[r²SCAN] orthorhombic NbMn₂B₄ (niobium manganese boride) (space group Immm): atomic volume = 8.9 Å^3/atom
[r²SCAN+rVV10] CdSe (space group P63/m): atomic volume = 34.8 Å^3/atom [experiment: CdSe (P63mc): volume 28.05 Å³/atom (diffraction)]
[r²SCAN] Nb4VW5 (space group P4/mmm): atomic volume = 16.4 Å^3/atom
[r²SCAN] hexagonal Nb-Mn-Sn compound Nb₂Mn₃Sn (space group P6₃/mmc): atomic volume = 16.2 Å^3/atom